DFT results

| formula | symmetry | case | expt. | method | remark | result |
|---|---|---|---|---|---|---|
| cesium lithium chromium bromide Cs₂LiCrBr₆ | P3̄m1, trigonal | (101̄0) facet, 6.4 Å thick film | - | DFT (r2SCAN) | - | largest spin moment on one atom 3.037 μB |
| Hf-Cr-Fe-Al compound HfCrFeAl | F4̄3m, cubic | - | - | hybrid DFT (HSE06) | doubtful | largest spin moment on one atom 3.599 μB |
| gadolinium copper oxide GdCuO₂ | - | slab model of the (112̄0) surface, thickness ≈ 7 Å, indices referred to the ordered cell, Co substituted for the outermost Gd | - | HISS | - | largest spin moment on one atom 6.934 μB |
| wolframite-type scandium tantalate | - | Br replacing O (next to 2 Sc and 1 Ta), on 1 of 16 sublattice sites | - | hybrid DFT (HSE06) | doubtful: differences from other cells or methods may come from unequal k-meshes, smearings or other settings | largest spin moment on one atom 0.316 μB |
| Ba2LaNbO6 | C2/m | Ir substituting for Nb, 1 in 4 | - | DFT (PBEsol) | doubtful: two programs disagree under PBEsol | largest spin moment on one atom 0.907 μB |
| indium manganese zirconium selenide In₂MnZr₂Se₆ | C2/m, monoclinic | (010) facet, 11.3 Å thick film | - | hybrid DFT (HSE06) | - | largest spin moment on one atom 4.463 μB |
| Sr2PtH4 | I4/mmm | Rh substituting for Pt, 1 in 5 | - | DFT (PBEsol) | doubtful: differences from other cells or methods may come from unequal k-meshes, smearings or other settings | largest spin moment on one atom 0.313 μB |
| gold iron cobalt fluoride Au₂FeCoF₁₂ | P1̄, triclinic | - | - | rev-vdW-DF2 | - | largest spin moment on one atom 3.759 μB; energy of mixing from AuCoF6 and AuFeF6 in the P-1 structure 2.533 meV/atom |
| ZrTe | - | neutral Zr-on-Te antisite in a sheet, 36-atom cell | - | HSE12s | - | largest spin moment on one atom 0.274 μB |
| manganese cobalt oxide MnCoO₄ | Imma, orthorhombic | - | - | DFT (r2SCAN) | - | largest spin moment on one atom 2.649 μB |
| chromium sulfide chloride | Pmmn, orthorhombic | - | - | HLE17 | - | largest spin moment on one atom 3.318 μB |
| MgAl2O4 spinel | Fd-3m | Mo substituting for Al, 1 in 16 | - | DFT (PBEsol) | doubtful: two programs disagree under PBEsol | largest spin moment on one atom 1.827 μB |
| ordered Cs₀.₅Rb₀.₅MgBi | P4mm, tetragonal | neutral Bi vacancy defect (site 2 of 2), cell size N_atoms = 48 | - | hybrid DFT (HSE06) | - | largest spin moment on one atom 0.008 μB |
| orthorhombic MnNiGe | Pnma, orthorhombic | (010) facet, 3.6 Å thick film | - | DFT (PBEsol) | - | largest spin moment on one atom 3.468 μB |
| yttrium nickel fluoride Y₂NiF₈ | C2/m, monoclinic | - | - | r2SCAN+rVV10 | - | largest spin moment on one atom 1.752 μB |
| Br4 Cl2 Re1 Tl2 | C2/m, monoclinic | - | - | optB88-vdW | not the ground state | largest spin moment on one atom 2.237 μB |
| Cd1 Cl4 Cu1 H8 O4 | P1̄, triclinic | - | - | DFT (r2SCAN) | - | largest spin moment on one atom 0.668 μB |
| Co-Pd-Ni compound Co₂Pd₄Ni₅ | C2/m, monoclinic | - | - | hybrid DFT (HSE06) | - | largest spin moment on one atom 2.386 μB |
| Ni2Ge3O8 | C2/m | (110) surface, 4.9 Å film | - | DFT (PBEsol) | - | largest spin moment on one atom 1.474 μB |
| barium disilicide | Pnma, orthorhombic | Mo replacing Si (site 1 of 3), on 1 of 16 sublattice sites | - | PBEsol+SOC | - | largest spin moment on one atom 1.086 μB; largest orbital moment on one atom, in size 0.006 μB |
| 1T-Li₂NiO₂ | - | (0001) facet, 9.9 Å thick film | - | DFT (PBEsol) | - | largest spin moment on one atom 1.512 μB |
| HoAu2 | I4/mmm | - | ordered moment = 6.4 μB (for Ho, neutron powder diffraction) | PBEsol+SOC | - | largest spin moment on one atom 3.488 μB; largest orbital moment on one atom, in size 3.591 μB |
| Mn-Fe-Ni compound MnFe₂Ni₃ | P4/mmm, tetragonal | Cu replacing Ni (site 3 of 4), with 16.7% copper | - | HSE12s | - | largest spin moment on one atom 4.004 μB |
| rubidium cobalt oxide RbCo₃O₆ | - | slab model of the (010) surface, thickness ≈ 13 Å, indices referred to the ordered cell, Ir substituted for the outermost Co | - | DFT (r2SCAN) | - | largest spin moment on one atom 0.797 μB |